Crystal  Space group  Case  Theory  Result  measured
monoclinic CaTiSiO5  #15  -  vdW-DF2, Reuss's bound, as under hydrostatic pressure  bulk modulus 117 GPa  bulk modulus 131.4 GPa (titanite A2/a, isothermal, high-pressure A2/a phase, fit to data above 3.6 GPa, K' fixed at 4, high-pressure X-ray diffraction)
MgO  -  -  r2SCAN+rVV10  theoretical minimum direct band gap 5.71 eV  band gap 8.0 eV (NaCl type)
CdI2-type SnSe2  -  -  r2SCAN  unit-cell edge length a 3.841 Å; c-axis lattice parameter 6.527 Å  a = 3.811, c = 6.137 Å (powder X-ray diffraction)
tetragonal TlInTe2  #140  -  r2SCAN+rVV10  mean atomic volume 33 Å³ per atom  volume 32.28 Å³/atom (diffraction)
monoclinic Na2CdGe2S6  #9  -  OFR2  unit-cell edge length a 7.244 Å; lattice constant b 12.596 Å; c-axis lattice parameter 11.537 Å; β 98.67 °  -
monoclinic SrHI3O9  #14  -  revTPSS  mean atomic volume 15 Å³ per atom  -
monoclinic NaAsS2  #14  -  BEEF-vdW  mean atomic volume 25 Å³ per atom  volume 23.00 Å³/atom (diffraction)
monoclinic CsBiGeS4  #14  -  SCAN  formation energy per atom -0.7 eV atom⁻¹  -
tetragonal HfAg  #129  -  rVV10  mean atomic volume 20 Å³ per atom  -
Cr2AlC MAX phase  #194  -  r2SCAN+rVV10  spin contribution to the Cr magnetic moment 1.29 μ_B; spin contribution to the C magnetic moment 0.09 μ_B  -
chalcopyrite CuGaS2  #122  -  B3LYP  highest Γ-point phonon frequency including LO-TO splitting 378 1/cm  -
forsterite (Mg2SiO4)  #62  single point on the r2SCAN geometry  B3LYP  theoretical minimum direct band gap 7.13 eV  band gap 7.8 eV (forsterite)
rhombohedral LuCo3  #166  -  PBE0  formation energy per atom -0.1 eV atom⁻¹  -
α-NaVO3  -  -  HSE06  theoretical bandgap energy 5.0 eV  band gap 3.1 eV (powder, 295 K, diffuse reflectance)
L12 ZrRh3  -  -  optB86b-vdW  unit-cell edge length a 3.929 Å  a = 3.927 Å (diffraction)
cubic ThO2  #225  -  optB86b-vdW  unit-cell edge length a 5.594 Å  a = 5.595 Å (thorianite, fluorite type)
monoclinic KLuW2O8  #15  -  HSE06  theoretical bandgap energy 5.1 eV  -
cubic EuF2  -  -  B3LYP  transverse optical phonon frequency at the Γ point 175 1/cm  zone-centre TO phonon 203 cm⁻¹ (fluorite, 80 K)
LuRh2 Laves phase  -  -  HSE06  total magnetic moment per atom 0.0 μB per atom  -
monoclinic Tl2Te  #15  -  PBE  theoretical bandgap energy 0.7 eV  -
tetragonal TlGaTe2  #140  -  vdW-DF-cx  unit-cell edge length a 8.355 Å; c-axis lattice parameter 6.825 Å  a = 8.429, c = 6.865 Å (diffraction)
CuHg(SeO3)2  P21/c  -  PBEsol  unit-cell edge length a 7.543 Å; lattice constant b 10.582 Å; c-axis lattice parameter 7.385 Å; β 94.50 °  -
calcite-type MnCO3  -  -  B3LYP  spin contribution to the Mn magnetic moment 4.32 μ_B  ordered moment 5 μB (calcite, for Mn)
tetragonal TlSe  #140  -  OFR2  mean atomic volume 28 Å³ per atom  volume 28.02 Å³/atom (diffraction)